Calculated properties

Q: What does LAK give for VCrB2 (Amm2) (1 + 1 superlattice)?
A: The calculated band gap is 0.00 eV.

Q: What does LDA give for NaLiTa2O6 (R3) (1 + 1 superlattice)?
A: The calculated band gap is 3.41 eV.

In experiments on CrB2 (P6/mmm), the band gap is 0 eV (a metal, no gap).
Task: estimate the HISS result for AlB2-type CrB2.
Answer: calculated band gap 0.00 eV

Task: estimate the LDA result for a sheet of GeP (two layers, turned 180°, P over Ge) (remark: doubtful: the gap is so narrow that the bands may be crossed or inverted).
Answer: calculated band gap 0.12 eV

Task: estimate the HSE06 result for CsRbBr2Cl4 (P-3m1, no. 164) (SL with (m, n) = (3, 3)).
Answer: calculated band gap 3.80 eV

Task: estimate the LDA result for TaNbNi3 (P2_1/m, no. 11) (SL with (m, n) = (2, 2)).
Answer: calculated band gap 0.00 eV

Q: What does HSE06 give for MgCdS2 (I-42d, no. 122)?
A: The calculated band gap is 3.24 eV.

Task: estimate the r²SCAN result for W2RuAg (P4/mmm).
Answer: calculated band gap 0.00 eV

Task: estimate the r²SCAN result for FeNiZn4Cd2 (P4/mmm, no. 123).
Answer: calculated band gap 0.00 eV

Experiment gives MgCu2SnS4 (I-42m) a band gap of 1.6 eV.
Q: What does LDA give for MgCu2SnS4 (P-42m, no. 111) (remark: doubtful: the gap is so narrow that the bands may be crossed or inverted)?
A: The calculated band gap is 0.08 eV.

Measurements on LaZnAsO (P4/nmm) find a band gap of 1.5 eV (tetragonal ZrCuSiAs-type, quoted from earlier work).
Task: estimate the DD-r²SCANH result for ZrCuSiAs-type LaZnAsO (P4/nmm, no. 129).
Answer: calculated band gap 1.42 eV

Measurements on MoAs2 (C2/m) find a band gap of 0 eV (a metal, no gap).
Q: What does HSE06 give for MoAs2 (C2/m, no. 12)?
A: The calculated band gap is 0.00 eV.

Experimentally, MgTe (phase not stated) has a band gap of 3.49 eV.
Task: estimate the MS2 result for NiAs-type MgTe.
Answer: calculated band gap 1.12 eV

Q: What does LDA give for LuScSe2 (P-6m2, no. 187) (SL with (m, n) = (2, 2))?
A: The calculated band gap is 0.00 eV.

When CuBS2 (I-42d) is measured, the band gap is 3.61 eV (powder, UV-Vis diffuse reflectance).
Q: What does GW (G0W0@r²SCAN) give for chalcopyrite CuBS2?
A: The calculated band gap is 2.44 eV.

Q: What does HSE06 give for CoPd3 (P6_3/mmc, no. 194)?
A: The calculated band gap is 0.00 eV.

Q: What does r²SCAN give for Hf4Fe3Ir (P4/mmm)?
A: The calculated band gap is 0.00 eV.

Task: estimate the r²SCAN+SOC result for Ba8PbGeP2 (P4/mmm, no. 123) (SL with (m, n) = (2, 2)).
Answer: calculated band gap 0.00 eV

Q: What does PBEsol give for Ag2ScInS4 (I-4) (1 + 1 superlattice)?
A: The calculated band gap is 1.45 eV.

Task: estimate the r²SCAN result for Ir4GaSn2Pb (P-6m2, no. 187) (SL with (m, n) = (1, 1)).
Answer: calculated band gap 0.00 eV

When Zr2Si (tetragonal, I4/mcm) is measured, the band gap is 0 eV (metallic, no gap).
Task: estimate the v2-sregTM result for Zr2Si (P4/nmm).
Answer: calculated band gap 0.00 eV

Q: What does PBEsol+DMFT give for Ni3Pt (I4/mmm, no. 139)?
A: The calculated band gap is 0.00 eV.

Q: What does PBEsol give for ZrNiAuSi2 (I-4m2)?
A: The calculated band gap is 0.00 eV.

Task: estimate the mBEEF result for IrRhCo8 (P2/m, no. 10) (SL with (m, n) = (1, 1)).
Answer: calculated band gap 0.00 eV